First-principles data

| formula | space group | system | method | result | observed |
|---|---|---|---|---|---|
| hexagonal YN (yttrium mononitride) | No. 194 | applied [1-100]–[11-20] shear of +4.5% | GW (G₀W₀@PBEsol) | theoretical smallest direct gap 1.853 eV | unstrained YN (Fm-3m): smallest direct gap = 1.45 eV (powder, optical absorption edge) |
| rhombohedral Pt2Ti2GeSi | No. 160 | - | HSE06 | theoretical smallest direct gap 2.019 eV | - |
| chalcopyrite MgSiN2 | I-42d | +4.5% uniaxial strain along [110], other dimensions held | PBEsol | theoretical smallest direct gap 3.537 eV | MgSiN2 (Pna21): smallest direct gap = 6.35 eV (film, optical transmittance) |
| palmierite-type Nb2Ba3O8 | No. 166 | (10-10) biaxial strain, ε = -3% | r2SCAN | theoretical smallest direct gap 5.346 eV | - |
| indium vanadate-III | - | applied [010]–[001] shear of +1.5% | rVV10 | theoretical smallest direct gap 3.211 eV | - |
| gamma-germanium monoselenide | - | - | HSE06 | theoretical smallest direct gap 0.416 eV | GeSe (Pnma): smallest direct gap = 1.15 eV (single crystal, room-temperature absorption) |
| orthorhombic AlNaH2 | No. 63 | - | HSE06 | theoretical smallest direct gap 1.356 eV | - |
| orthorhombic Sr2ZnSbBi | No. 59 | - | M06-SX | theoretical smallest direct gap 0.335 eV | - |
| monoclinic AgKO2 | No. 15 | (001) biaxial strain, ε = +1% | r2SCAN+D4 | theoretical smallest direct gap 1.846 eV | - |
| tetragonal ordered Cs0.5Na0.5I | No. 129 | - | PBEsol | theoretical smallest direct gap 3.570 eV | - |
| Ge5SSeTe3 | Cm | +2% biaxial strain in the (001) plane | HSE06 | theoretical smallest direct gap 1.047 eV; energy relative to the unstrained cell 3.463 meV/atom; mean in-plane stress, positive in tension 1.061 GPa | - |
| BiGaO3 | Pcca | - | LDA | theoretical smallest direct gap 1.939 eV | - |